Calculated properties

Hf6CoBi2 in P-62m, -1.5% biaxial strain in the (0001) plane
functional: PBE
mean atomic volume: 21.3 Å³ per atom

corundum-type Mg4Ta2O9 in P-3c1, trigonal, +3% biaxial strain in the (11-20) plane
functional: PBEsol
mean atomic volume: 11.2 Å³ per atom
experimental value: unstrained Mg4Ta2O9 (P-3c1): volume 10.82 Å³/atom (diffraction)